Calculated properties

Task: estimate the DFT-HSE06 result for Sc2SbAsO6 (R3m) (biaxially strained by -1.6% in the (10-10) plane).
Answer: theoretical band gap 5.1 eV

Q: What does DFT-HSE06 give for La2Sc2Si2N (I4/mmm)?
A: The theoretical band gap is 0.0 eV.

Q: What does r2SCAN+SOC give for Au2In7Sn (P1)?
A: The theoretical band gap is 0.0 eV.

Task: estimate the rVV10 result for Ge2STe (R3m) (at 4 GPa).
Answer: theoretical band gap 0.5 eV

Q: What does DFT-PBEsol give for β-TaNO (P2_1/c) (biaxially strained by +1% in the (001) plane)?
A: The theoretical band gap is 1.8 eV.
Experimentally, unstrained TaNO (P21/c) has a band gap of 2.4 eV (powder, metal-loaded photocatalyst).

Task: estimate the DFT (LDA) result for MgMoSe4 (C2/c) (-1.5% biaxial strain in the (010) plane).
Answer: theoretical band gap 0.0 eV

Task: estimate the DFT-HSE06 result for SrMg2N2 (P-3m1).
Answer: theoretical band gap 2.9 eV

Q: What does B3PW91 give for zinc-blende GaSb (F-43m) (at 1.5 GPa)?
A: The theoretical band gap is 1.2 eV.
Measurements on GaSb (cubic, F-43m) at ambient pressure find a band gap of 0.72 eV (300 K).

Q: What does DFT-PBEsol give for Si2GeS6 (Fdd2)?
A: The theoretical band gap is 2.5 eV.

Task: estimate the DFT-HSE06 result for hexagonal Pd2Ge (P-62m) (shear strain of +1.8% between the [0001] and [11-20] directions).
Answer: theoretical band gap 0.0 eV

Q: What does PBEsol+DMFT give for CoPd3 (I4/mmm)?
A: The theoretical band gap is 0.0 eV.

Q: What does DFT-r2SCAN give for Na2ScBiS4 (P2/m)?
A: The theoretical band gap is 2.1 eV.

Q: What does HSE06+D3(BJ) give for ZrTiTe4 (C2/m) (under uniaxial strain of +2.4% in the [100] direction, other dimensions fixed)?
A: The theoretical band gap is 0.0 eV.

Task: estimate the DFT-HSE06 result for ScInN2 (R-3m) (biaxially strained by +0.75% in the (0001) plane).
Answer: theoretical band gap 2.2 eV

Task: estimate the TASK result for BaSr3O4 (Pm-3m) (biaxially strained by +1% in the (001) plane).
Answer: theoretical band gap 3.9 eV

Q: What does DFT-HSE06 give for MgHg3Se3Te (P3m1)?
A: The theoretical band gap is 0.0 eV.

Q: What does evGW0@r2SCAN give for RbLiCd3O4 (Cm) (under uniaxial strain of +1% in the [010] direction, other dimensions fixed)?
A: The theoretical band gap is 2.0 eV.

Q: What does DFT-r2SCAN give for Lu2TeS (R3m)?
A: The theoretical band gap is 0.0 eV.

Q: What does DFT-HSE06 give for Al2CO (R-3m)?
A: The theoretical band gap is 1.8 eV.

Task: estimate the HSE12 result for V2S5 (P21/m).
Answer: theoretical band gap 0.6 eV

Task: estimate the DFT-r2SCAN result for Au4In2Sn3BiSb2 (I-42m).
Answer: theoretical band gap 0.0 eV

Q: What does DFT-HSE06 give for Rb2SiH6 (Fm-3m)?
A: The theoretical band gap is 3.2 eV.

Q: What does DFT-HSE06 give for Rb2PtTe2 (Immm)?
A: The theoretical band gap is 1.7 eV.

Q: What does DFT-HSE06 give for Li2ZnCl4 (P-42m)?
A: The theoretical band gap is 6.2 eV.

Q: What does HSEsol give for B1 CdS?
A: The theoretical band gap is 1.1 eV.
Measurements on CdS (wurtzite, P63mc) find a band gap of 2.5 eV.

Q: What does QSGW give for ScGa2AlO6 (R-3)?
A: The theoretical band gap is 7.3 eV.

Task: estimate the DFT-HSE06 result for A-type Y2O3 (P-3m1) (+1.5% uniaxial strain along [1-100]).
Answer: theoretical band gap 5.7 eV
When unstrained Y2O3 (bixbyite, Ia-3) is measured, the band gap is 5.5 eV.

Q: What does HLE17 give for Cs2VOF5 (I4mm)?
A: The theoretical band gap is 2.7 eV.

Q: What does DD-r2SCANH give for InAlN2 (R3m)?
A: The theoretical band gap is 2.0 eV.
Measurements on Al0.5In0.5N (alloy, wurtzite, P63mc) find an optical gap of 2.56 eV (film, sputtered on sapphire, degenerate n-type 10^20-10^21 cm-3, Burstein-Moss shifted).

Task: estimate the HSE12s result for BaSrMg (Imma).
Answer: theoretical band gap 0.0 eV

Task: estimate the DFT-HSE06 result for Ti4C (I4_1/amd) (lattice parameters set to V4C values).
Answer: theoretical band gap 0.0 eV

Q: What does DFT-HSE06 give for Pb2Ge2S3Se (R-3m)?
A: The theoretical band gap is 0.5 eV.